Calculated properties

ordered Si1.25Ge1.75P4 in P1 | PET-OMAD-S (machine-learned potential) | atomic volume 20.0 Å^3/atom
ordered In0.5Al0.5GaSe3 in Cm | MACE-MPA-0 (machine-learned potential) | atomic volume 24.6 Å^3/atom
Zr3Ti2N5 in C2/m, -4.5% biaxial strain in the (100) plane | SevenNet-0 (machine-learned potential) | atomic volume 10.7 Å^3/atom
monoclinic digallium triselenide | DFT (LDA) | atomic volume 23.6 Å^3/atom; vs expt.: volume = 24.56 Å³/atom (diffraction)
AuAgO8Br2 in R3m | DFT (LDA) | atomic volume 23.8 Å^3/atom
beta′-TaRu, (001) in-plane biaxial strain of +1% | MACE-MPA-0 (machine-learned potential) | atomic volume 16.1 Å^3/atom; vs expt.: unstrained TaRu (P4/mmm): volume = 15.79 Å³/atom (diffraction)
Cu2ReMoO6 in R-3 | DFT-PBE | atomic volume 10.7 Å^3/atom
ZrC (zirconium monocarbide) in P6_3mc, (0001) in-plane biaxial strain of -3% | DFT-PBEsol | atomic volume 15.7 Å^3/atom; vs expt.: unstrained ZrC (Fm-3m): volume = 12.98 Å³/atom (298 K, diffraction)